Simulation summary

Formula, Symmetry, System, Functional, Remark, Result, measured
C2H7N3O2, P-1, -, r2SCAN+D3(BJ), -, cell volume per atom 8 Å3/atom, "volume = 7.98 Å³/atom (293 K, diffraction)"
CdZn4SeTe4, Imm2, -, DFT-PBEsol, without LO-TO splitting, highest optical phonon frequency at Γ 214 1/cm, -
Sc3In3TiSe8, R-3m, -, optB88-vdW, doubtful: it includes the strain energy of another functional's geometry, formation energy per atom -1.2 eV/atom, -
PtGe4S3Te2, I4mm, -, rSCAN, -, density of states within about 0.2 eV of the Fermi energy 0.317 states/eV per atom, -
Na4HgP2, R-3m, -, DFT-PBEsol, -, cell volume per atom 26 Å3/atom, volume = 26.32 Å³/atom (diffraction)
Cd2Zn2Se3Te, C2, -0.5% biaxial strain in the (001) plane, mBEEF, -, calculated energy band gap 1.4 eV, -
C12H12Cl4N2Pd, P-1, -, HISS, -, calculated energy band gap 2.9 eV, -
Rh2Pd3, R-3m, at 6 GPa, DFT-PBEsol, -, density of states within about 0.2 eV of the Fermi energy 1.662 states/eV per atom, -
Li2ScInS4, P2221, -, optPBE-vdW, doubtful, direction-averaged hole mass m_h (harmonic mean) 1.493 m₀, -
FeNi2Te4, C2/m, +1% biaxial strain in the (100) plane, PBEsol+DMFT, -, largest local d moment surviving at long times in the paramagnet 0.630 μB; highest instantaneous on-site magnetic moment of the d electrons 1.773 μB; mass enhancement factor 1.468, -
Fe4CoNi15, P4/mmm, -2% uniaxial strain along [110], DFT-PBEsol, -, calculated energy band gap 0.0 eV, -
LaBi2, Cmmm, -, DFT-r2SCAN, -, calculated energy band gap 0.0 eV, -
Cs2YScO4, P-3m1, -, DFT-HSE06, -, elastic constant C33 174.2 GPa; elastic constant C44 25.65 GPa; ν_H 0.281; longitudinal wave velocity of the polycrystalline aggregate 5.262 km/s; transverse acoustic velocity v_T in polycrystalline form 2.901 km/s; θ_D from elastic constants 372.6 K, -
TiNbCo4, R3m, -, PET-OMat-S (machine-learned potential), -, cell volume per atom 12 Å3/atom, -
C10H10Cl4N2Pt, C2/m, at 6 GPa, r2SCAN+D3(BJ), -, lattice parameter a 9.275 Å; unit cell dimension b 11.20 Å; lattice parameter c 6.561 Å; density 3.175 g/cm3; nearest-neighbor distance averaged over all atoms 1.314 Å; d_min(C–first shell) 1.073 Å, "C10H10Cl4N2Pt (C2/m): b = 11.695 Å (single crystal, 173 K, single-crystal X-ray diffraction, on the paper's own axes)"
Nb4Mn3Fe, Pmmm, +0.8% biaxial strain in the (010) plane, DFT-PBEsol, -, lattice parameter a 3.056 Å; unit cell dimension b 4.241 Å; lattice parameter c 8.601 Å; density 8.823 g/cm3; nearest-neighbor distance averaged over all atoms 2.614 Å; d_min(Mn–first shell) 2.614 Å, -
Mg4ZnS5, R3m, -, DFT-HSE06, -, calculated minimum vertical band gap 3.929 eV, -
RbInMo2O8 (rubidium indium molybdate), P-3m1, -, r2SCAN-L, doubtful: it includes the strain energy of another functional's geometry, formation energy per atom -2.1 eV/atom, -
LaWO4, C2/c, -, MACE-MPA-0 (machine-learned potential), -, cell volume per atom 14 Å3/atom, -
nitronium nitrate (dinitrogen pentoxide), -, -, r2SCAN+D3(BJ), -, calculated energy band gap 1.5 eV, -
UGeO4, I41/amd, -, DFT-HSE06, -, max. atomic spin moment m_s 1.684 μB, -
Ag3Te6BrCl2, P1, at 1.5 GPa, HSE03, -, calculated energy band gap 0.0 eV, -
YInGaN3, Imm2, -, DFT-r2SCAN, -, density 7.069 g/cm3; nearest-neighbor distance averaged over all atoms 2.212 Å; lattice parameter a 3.240 Å; unit cell dimension b 4.754 Å; lattice parameter c 9.623 Å; average distance from the In site to its 6 nearest neighbors 2.333 Å, -
Mn2NiIn3, P4/mmm, -, DFT-r2SCAN, -, lattice parameter a 3.053 Å; lattice parameter c 11.12 Å; density 8.221 g/cm3; nearest-neighbor distance averaged over all atoms 2.809 Å, -
Te2AsPCl2, Cm, -, rVV10, -, calculated energy band gap 0.6 eV, -
Pd8Al, C2/m, on the lattice of Au8Al, DFT-PBEsol, -, nearest-neighbor distance averaged over all atoms 2.816 Å; average distance from the Pd site to its 12 nearest neighbors 2.892 Å, -
ZnInGeAs3, Cm, -, MACE-MPA-0 (machine-learned potential), -, cell volume per atom 26 Å3/atom, -
C18H14O2Se2, P-1, +1.5% biaxial strain in the (001) plane, r2SCAN+D4, -, direction-averaged hole mass m_h (harmonic mean) 1.309 m₀; energy difference ΔE with respect to the unstrained lattice 0.256 meV/atom; direction-averaged in-plane stress σ_ip (positive for tension) 0.235 GPa, -
Bi5SbS4Te5, P3m1, +2% biaxial strain in the (0001) plane, r2SCAN+D3(BJ), -, cell volume per atom 31 Å3/atom, -
InGa7Se7S, P3m1, at 4.5 GPa, rev-vdW-DF2, -, direction-averaged hole mass m_h (harmonic mean) 0.193 m₀, -
Ti6IrBi, Pm-3, -, PET-OMat-S (machine-learned potential), -, arithmetic mean of the Voigt and Reuss shear moduli 46.66 GPa; VRH Young's modulus 125.4 GPa; elastic constant C11 216.8 GPa; elastic constant C12 92.00 GPa; elastic constant C44 38.36 GPa; ν_H 0.344, -
V2NbSe4Te2, P-6m2, -, rev-vdW-DF2, -, net spin moment 0.3 Bohr magnetons per atom, -